First-principles data

compound & space group & lab value & method & result \\
\hline
Tb$_4$GaSbS$_9$ & Aea2, No. 41 & a = 13.53, b = 13.85, c = 14.05 Å (293 K, diffraction, on the paper's own axes) & HSEsol & lattice parameter a 13.384 angstrom; lattice parameter b 13.695 angstrom; unit-cell parameter c 13.974 angstrom \\
C40 niobium disilicide & P6$_2$22, No. 180 & a = 4.795 Å (hexagonal) & vdW-DF3-opt2 & lattice parameter a 4.802 angstrom; unit-cell parameter c 6.602 angstrom \\
titanium(III) oxychloride & Pmmn, No. 59 & a = 3.361, b = 3.786, c = 8.045 Å (diffraction, on the paper's own axes) & PBE0 & lattice parameter a 3.405 angstrom; lattice parameter b 3.772 angstrom; unit-cell parameter c 8.969 angstrom \\
chalcopyrite silver thiogallate & - & a = 5.755 Å & LDA & lattice parameter a 5.576 angstrom; unit-cell parameter c 10.428 angstrom \\
Heusler Ru2HfSn & Fm-3m & - & vdW-DF-cx & lattice parameter a 6.377 angstrom \\
B1 lead selenide & - & a = 6.12 Å (cF8) & LDA & lattice parameter a 6.038 angstrom \\
La$_5$Ge$_3$ & P6$_3$/mcm, No. 193 & a = 8.96, c = 6.8 Å (hexagonal) & MS2 & lattice parameter a 8.954 angstrom; unit-cell parameter c 6.846 angstrom \\
cubic BaF2 & Fm-3m & a = 6.197 Å (X-ray powder diffraction standard) & rev-vdW-DF2 & lattice parameter a 6.192 angstrom \\